Calculated properties

When SnSiGe₂ (space group #156) is calculated with PBEsol, the lattice constant a is 4.123 Å, the lattice constant c is 20.25 Å, the density is 4.879 g/cm³ and the mean distance to the nearest neighbour is 2.486 Å.
When PdNi3Ge4 (space group Pm) is calculated with PBEsol, the lattice constant a is 5.422 Å, the lattice constant b is 3.466 Å, the lattice constant c is 5.872 Å, the density is 8.622 g/cm³, the mean distance to the nearest neighbour is 2.362 Å and the β of the conventional cell is 90.23 °.
We ran PBEsol on the tin silicide SnSi₃ (space group #160) (+1.5% uniaxial strain along [0001]) and found that its lattice constant a is 4.022 Å, its lattice constant c is 20.16 Å, its density is 3.581 g/cm³, its mean distance to the nearest neighbour is 2.421 Å, its shortest distance from Si to its first shell of neighbours is 2.359 Å and its longest distance from Si to its first shell of neighbours is 2.619 Å.
When LaAsTe (space group #62) is calculated with r2SCAN, the lattice constant a is 7.934 Å, the lattice constant b is 4.199 Å, the lattice constant c is 10.40 Å, the density is 6.545 g/cm³, the mean distance to the nearest neighbour is 3.008 Å and the shortest distance from La to its first shell of neighbours is 3.131 Å. Measurements on LaAsTe (Pnma) find a = 7.835, b = 4.172, c = 10.299 Å (153 K, on the paper's own axes).